| Formula | Symmetry | Case | Method | Remark | Result | measured |
|---|---|---|---|---|---|---|
| wurtzite ZnSe | P63mc | - | RPBE | - | calculated direct band gap 1.218 eV | band gap 2.8 eV (wurtzite, 300 K, direct) |
| H$_2$SeO$_4$ | P2$_1$2$_1$2$_1$, no. 19 | +0.5% uniaxial strain along [010] | r2SCAN+rVV10 | - | conduction-band effective mass 0.61 m₀ | - |
| tetragonal GeO$_2$ | - | +4.5% shear strain between [110] and [001] | GGA-PBE | - | conduction-band effective mass 0.21 m₀ | - |
| YGaN2 | R-3m | - | PET-MAD-S 1.6 (machine-learned potential) | - | bulk modulus 184 GPa | - |
| ordered NaTa$_{0.5}$Nb$_{0.5}$O$_3$ | R3, no. 146 | - | GGA-PBEsol | doubtful | directional harmonic mean hole mass ⟨1/m$_h$*⟩⁻¹ 4.870 m₀ | - |
| TlPd$_5$As | P4/mmm, no. 123 | +2% uniaxial strain along [100], other dimensions held | r²SCAN | - | density of states within about 0.2 eV of the Fermi energy 0.165 states/eV per atom; strain energy per atom 3.983 meV atom⁻¹; axial stress under uniaxial loading (tensile positive) 3.823 GPa | - |
| FePt2Ni | P4/mmm | - | EAM (force field) | without LO-TO splitting | highest-frequency Γ mode without LO–TO splitting 240 cm⁻¹ | - |
| PdCo$_2$Fe | P4mm, no. 99 | +3.6% biaxial strain in the (110) plane | EAM (force field) | - | cell volume per atom 12.5 A^3/atom | - |
| MnSb$_2$F$_{12}$ | - | 2D slab | r²SCAN | - | lattice constant a 5.109 angstrom; unit cell dimension b 5.542 angstrom; mean NN distance 1.910 angstrom; geometric thickness (center to center of the outermost atoms) 7.387 angstrom; shortest center-to-vertex distance in the Mn coordination polyhedron 2.110 angstrom; longest Mn bond length in the first coordination shell 2.115 angstrom | - |
| CrCoAg$_2$F$_7$ | Imma, no. 74 | - | PBE+U | - | cell volume per atom 14.0 A^3/atom | - |
| SnCu$_2$Ag | Fm$\bar{3}$m, no. 225 | +4.5% biaxial strain in the (111) plane | LDA (VWN) | - | calculated VBM–CBM gap 0.00 eV | - |
| GaP | Pa-3 | - | GGA-PBEsol | - | cell volume per atom 18.7 A^3/atom | GaP (F-43m): volume 20.24 Å³/atom (diffraction) |